Computed values

Q: What does r²SCAN give for CuBiW2O8 in P1?
A: The V/N is 13.3 A^3/atom.
When CuBiW2O8 (P1) is measured, the volume is 13.12 Å³/atom (diffraction).

Task: estimate the vdW-DF3-opt2 result for WZrGe2 in P-6m2.
Answer: V/N 17.4 A^3/atom

Task: estimate the WC result for Al2BP2As in P3m1.
Answer: V/N 18.2 A^3/atom

Q: What does PBEsol give for K2MgI4 in I4/mmm?
A: The V/N is 40.9 A^3/atom.

Q: What does LDA give for B20 cobalt monosilicide in P2_13 (uniaxial [110] strain of -1.2%)?
A: The V/N is 10.3 A^3/atom.

Task: estimate the PBEsol+D3 result for MgAs4 in P21/c.
Answer: V/N 22.7 A^3/atom
Measurements on MgAs4 (P41212) find a volume of 22.91 Å³/atom (diffraction).

Q: What does PET-OMAD-S (machine-learned potential) give for MgPtCuPb in F-43m?
A: The V/N is 17.4 A^3/atom.

Q: What does r²SCAN+SOC give for NaLi2BiBr6 in R-3 (+0.75% (0001) biaxial strain)?
A: The V/N is 29.6 A^3/atom.

Task: estimate the PBEsol+D3(BJ) result for SrCu2Ag3 in R3m.
Answer: V/N 17.5 A^3/atom

Task: estimate the r²SCAN+D3(BJ) result for Ag2NaIrH6 in Fm-3m.
Answer: V/N 9.6 A^3/atom

Q: What does r²SCAN give for ZnLi2SiS4 in Pmn2_1?
A: The V/N is 19.3 A^3/atom.

Task: estimate the SCAN+rVV10 result for TaTi3C4 in Cmmm.
Answer: V/N 10.3 A^3/atom